Computed values

| Formula | Space group | Case | Functional | Remark | Result | lab value |
|---|---|---|---|---|---|---|
| ZnCu3 | #187 | - | r2SCAN, from the optical spectrum | - | plasma energy of the free electrons 8.48 eV | - |
| Mg3Bi2La2SrO12 | #1 | - | r2SCANh | - | static dielectric constant 20 | - |
| MgBe2Te3 | Cmc21 | temperature: 300, mass of: Be, mass: 112.4 | Boltzmann equation in r2SCAN+rVV10, with Be's mass set to 112.4 | - | share of the lattice thermal conductivity that is tunnelling between modes at 300 K by the Boltzmann equation in r2SCAN, with one element's mass changed 1.00 %; share of the heat-carrying phonons' scattering that is by four-phonon collisions at 300 K by the Boltzmann equation in r2SCAN, with one element's mass changed 9.0 %; free path beyond which half of the heat is carried at 300 K by the Boltzmann equation in r2SCAN, with one element's mass changed 120.3 nm; lattice thermal conductivity along a at 300 K by the Boltzmann equation in r2SCAN, with one element's mass changed 8.60 W/(m K); lattice thermal conductivity along b at 300 K by the Boltzmann equation in r2SCAN, with one element's mass changed 9.98 W/(m K); lattice thermal conductivity along c at 300 K by the Boltzmann equation in r2SCAN, with one element's mass changed 9.35 W/(m K) | - |
| InGa2S4 | Fd-3m | - | r²SCAN | - | calculated band gap 0.0 eV | - |
| LaTeCl | #129 | - | r2SCAN's bands fitted to HSE06's (with spin-orbit coupling) | - | band gap of the bands used, in HSE06 with spin-orbit coupling 0.72 eV | - |
| Ti2Si | I4/mcm | (110) surface | GGA-PBEsol | - | surface energy 2.7 J/m² | - |
| ScSe2 | #12 | - | r²SCAN | - | volume 24 Å³ per atom | - |
| Ba3Pt7B2 | R-3m | - | r²SCAN | - | volume 19 Å³ per atom | - |
| FeN | #216 | - | r²SCAN | - | share of the positive part of the expansion at 300 K that modes with a negative Grüneisen parameter cancel, by r2SCAN 62 %; mean linear thermal expansion at 300 K in the full quasi-harmonic approximation by r2SCAN 1.4 10⁻⁶/K | - |
| MoSc2O6 | #150 | temperature: 900, bands: hse06, carriers: electrons, doping: 19 | AMSET without the carriers' screening of phonons (r2SCAN's bands fitted to HSE06's, with spin-orbit coupling) | - | Seebeck coefficient with 10¹⁹ electrons per cm³ at 900 K by AMSET -477 μV/K; peak power factor with electrons at 900 K by AMSET 0.9 μW/(cm K²); peak power factor with electrons at 900 K by AMSET along the best axis 1.3 μW/(cm K²); ratio of the best axis's peak power factor with electrons at 900 K by AMSET to the worst axis's at that doping 1.9; peak figure of merit with electrons at 900 K for an assumed lattice 0.08 | - |
| kesterite SnZnAg2S4 | - | - | r²SCAN | - | density 4.77 g/cm³; energy above competing phases -12 meV/atom; cohesive energy 3.28 eV/atom | density 4.822 g/cm³ (pirquitasite, calculated from X-ray cell, X-ray diffraction) |
| Sc4GeS2 | #139 | (100) surface plane | r²SCAN | - | work function 3.4 eV | - |
| GaScO3 | #12 | temperature: 300 | Boltzmann equation in the hybrid HSE06 | - | mean lattice thermal conductivity at 300 K by the Boltzmann equation in HSE06 22.45 W/(m K); lattice thermal conductivity in HSE06 at 300 K in the worst direction 15.5 W/(m K); ratio of the best direction's lattice thermal conductivity to the worst's at 300 K by the Boltzmann equation in HSE06 2.13; mean width of the phonons, as a share of their frequency, at 300 K by the Boltzmann equation in HSE06 1.01 %; share of the lattice thermal conductivity that is tunnelling between modes at 300 K by the Boltzmann equation in HSE06 1.38 % | - |
| Ga3Fe5 | #65 | - | r²SCAN | - | ratio of the second-greatest to the greatest of the three principal plasma energies 0.96; share of sunlight that a flat surface absorbs 36 %; transmittance of daylight through a film 10 nm thick 27 %; plasmonic quality −ε1/ε2 at 633 nm 0.33; reflectance at 633 nm 60 %; contrast of the reflectance between polarisations at 633 nm 5 points | - |
| ZnHg4Se5 | #160 | - | r²SCAN | - | net magnetic moment 0.0 μB per atom | - |
| Zn2CdO3 | #36 | (010) surface plane | r²SCAN | - | surface energy 1.0 J/m² | - |
| InCa3SbO7 | #107 | - | HSE | - | calculated band gap 2.4 eV | - |
| Y6As5 | C2/m | - | r²SCAN | - | density 5.21 g/cm³; energy above competing phases 20 meV/atom; cohesive energy 5.18 eV/atom; states at Fermi level 0.25 per eV per atom | - |
| antiperovskite Ce3AlN | Pm-3m | - | r²SCAN | - | volume 24 Å³ per atom | - |
| Bi2Se3O9 | #14 | - | r²SCAN | - | bulk modulus 29 GPa | - |
| ilmenite KSbO3 | - | - | r2SCANh | - | static dielectric constant 7 | - |
| Ga7PdBa2 | #115 | (113) surface plane | r²SCAN | - | surface energy 0.8 J/m² | - |
| CuCaF4 | #140 | - | r2SCAN+U | - | net magnetic moment 0.0 μB per atom | - |
| double perovskite NbYbBa2O6 | - | - | r²SCAN | the magnetic order is undecided | net magnetic moment 0.1 μB per atom | - |
| Ni2MgTb2 | #127 | (110) surface plane, spin-restricted | r2SCAN+rVV10 | - | surface energy 1.4 J/m² | - |
| Zr3Rh3Al | Cmcm | - | r²SCAN | - | formation energy -0.8 eV per atom | - |
| wurtzite-kesterite ZnAg2SiS4 | - | - | an optimally tuned hybrid with spin-orbit coupling | - | calculated band gap 3.5 eV | optical gap 3.28 eV (at an unstated temperature, by diffuse reflectance spectroscopy) |
| hexagonal GaTe | P63/mmc | donors: 10, acceptors: 10, bias: 0.8 | Kwant, on bands from HSE06 with spin-orbit coupling | or less, for an indirect gap, without phonons | peak forward tunnelling current -6 log₁₀ of A/cm² | - |
| Ba4OF6 | P42/nmc | - | DD-RSH-CAM with spin-orbit coupling | - | calculated excess of the least direct gap over the band gap by DD-RSH-CAM 0.00 eV | - |
| NiNbGe2 | #129 | (102) surface plane | r²SCAN | - | surface energy 1.7 J/m² | - |
| Co2Y2O7 | #227 | - | r²SCAN | - | density 5.72 g/cm³; energy above competing phases 17 meV/atom; cohesive energy 5.77 eV/atom | - |
| beta-NaFeO2-type GaLiS2 | - | - | strained cells' levels (r2SCAN, without spin-orbit coupling) | - | electrons' deformation potential 3.4 eV | - |